Simulation summary

| Crystal | Space group | System | Method | Volume [Å³ per atom] | experimental value |
|---|---|---|---|---|---|
| V₅Ni | Cmmm, #65 | pressure: 4.5 GPa | MEAM (force field) | 13 | - |
| Si₄C₃Ge | P4̄3m, #215 | (001) in-plane biaxial strain of +1.5% | PBEsol+D3(BJ) | 13 | - |
| Br3F | Cmc21 | at 2 GPa | r2SCAN+D3(BJ) | 24 | - |
| Mg₂Hf₂AsP₃ | Pm, #6 | - | r2SCAN+D3(BJ) | 19 | - |
| In3AlP4 | R3m | - | MS-PBEl | 25 | - |
| NbIrCuAl | F4̄3m, #216 | - | HSE06 | 15 | - |
| Y₂PdAg | P4/mmm, #123 | (110) in-plane biaxial strain of -1% | PET-OMat-S (machine-learned potential) | 23 | - |
| CaPd₂AgZn₂ | P3̄m1, #164 | - | BEEF-vdW | 19 | - |
| TaPd₂In | P4/mmm, #123 | - | MACE-MPA-0 (machine-learned potential) | 17 | - |
| Ti2GeN | P63/mmc | - | rev-vdW-DF2 | 13 | - |
| Rb₃KTe₂ | P4̄m2, #115 | - | WC | 49 | - |
| GaSb₃N₃As | P3m1, #156 | - | r²SCAN | 20 | - |
| LaRhAs | P6₃/mmc, #194 | - | GGA-PBEsol | 21 | LaRhAs (I41md): volume = 21.84 Å³/atom (diffraction) |
| BaSrBi2B2S8 | Cm | - | r²SCAN | 25 | - |
| MoTe2 | Pnnm | - | optPBE-vdW | 25 | MoTe2 (P63/mmc): volume = 24.96 Å³/atom (diffraction) |
| CuZnBi | Cmcm, #63 | - | rVV10 | 21 | - |
| ZrAl2Ga | I4/mmm | - | MS1 | 18 | - |
| In₆TeS₅ | Cm, #8 | - | PBEsol+D3(BJ) | 27 | - |
| Ga₄NSbPAs | I4̄, #82 | - | r²SCAN | 20 | - |
| Au₂CrO₂ | P3̄m1, #164 | (0001) in-plane biaxial strain of -0.5% | HSE06 | 13 | - |
| CsKLi₂ZrS₄ | P2, #3 | - | HSE06 | 28 | - |
| TiVC | R-3m | - | SevenNet-0 (machine-learned potential) | 12 | - |
| L12 Pt₃Sn | Pm3̄m, #221 | - | PET-MAD-S 1.6 (machine-learned potential) | 16 | volume = 16.00 Å³/atom (diffraction) |
| Bi₃SbS₄Br₄ | P1, #1 | - | LDA | 26 | - |
| Zr₈Fe₃Ni | P422, #89 | - | mBEEF | 18 | - |
| Rb₃TeO₃F₃ | R3, #146 | - | r2SCAN+D4 | 19 | - |
| AgSn₂ | I4/mcm, #140 | - | HSE06 | 24 | - |
| LuAlSi₂O₇ | C2, #5 | - | r2SCAN+D3(BJ)-ATM | 11 | - |
| Al7NP3As3 | R3m | - | HISS | 20 | - |
| La₂PtAl₃ | R3̄m, #166 | - | MACE-MPA-0 (machine-learned potential) | 21 | - |
| PdPtGe | F-43m | - | LDA | 16 | - |
| TiNb₂Si₂ | P4/mbm, #127 | - | r²SCAN | 16 | - |